Calculations on GdHgIn6 [Fm-3m] with r2SCAN meta-GGA yield a mass density of 8.53 g/cm3, an energy above the convex hull of competing phases of 48 meV atom⁻¹, an atomization energy per atom of 2.58 eV/atom and a N(E_F) of 0.52 per eV per atom.
With r2SCAN0, we obtain for neighborite (NaMgF3) a formation energy of -3.6 eV/atom. In the lab, it shows a formation enthalpy of -1716 kJ/mol (298 K).
With r2SCAN+rVV10, we obtain for Cs2WO4 [C2/m] a shear modulus G of 9.3 GPa and a modulus of elasticity of 24.8 GPa.
Calculations on Ca2FeReO6 [P2_1/c] with DFT (PBE) yield a mass density of 5.93 g/cm3, an energy above the convex hull of competing phases of 15 meV atom⁻¹, an atomization energy per atom of 5.67 eV/atom and a N(E_F) of 0.39 per eV per atom.
With r2SCAN+U, we obtain for LaFe4Al3O12 [P1] a largest local moment of 3.96 Bohr magnetons, a saturation magnetization of 0.59 T and a ferromagnetic stabilization energy relative to the lowest competing magnetic order of -43 meV per magnetic atom.
With HSE06 hybrid DFT, we obtain for NaBaBi [P-62m] a calculated lowest direct bandgap of 0.84 eV.
With r2SCAN+rVV10, we obtain for TlC3F [P-3m1] a V/N of 16 A^3/atom.
With HSE06 hybrid DFT, we obtain for YAgSe2 [P212121] a calculated energy band gap of 2.0 eV.
Calculations on KMn2Zn2As3 [Pmma] with r2SCAN meta-GGA yield a largest local moment of 3.94 Bohr magnetons, a saturation magnetization of 0.00 T and a ferromagnetic stabilization energy relative to the lowest competing magnetic order of -329 meV per magnetic atom.
With r2SCAN+rVV10, we obtain for LiBS2 [I-42d] a formation energy of -0.9 eV/atom.
With r2SCAN meta-GGA, we obtain for Na2MnReO6 [P-1] a V/N of 11 A^3/atom.
With DD-r2SCANH, we obtain for BeSiO3 [Aem2] a bandgap difference (lowest direct − fundamental, DD-r2SCANH) of 0.20 eV.
Calculations on Zr4NiZn [I422] with r2SCAN meta-GGA yield a mass density of 7.08 g/cm3, an energy above the convex hull of competing phases of 41 meV atom⁻¹, an atomization energy per atom of 5.03 eV/atom and a N(E_F) of 1.14 per eV per atom.
Calculations on Cr3OsH2 [P-6m2] with DFT (PBE) yield a bulk modulus B_0 of 279 GPa.
Calculations on MnFe2Au [P4mm] with r2SCAN meta-GGA yield a net spin moment of 0.0 μ_B/atom.
Calculations on Lu3TaN4 [Pm-3m] with r2SCAN meta-GGA yield a formation energy of -1.8 eV/atom.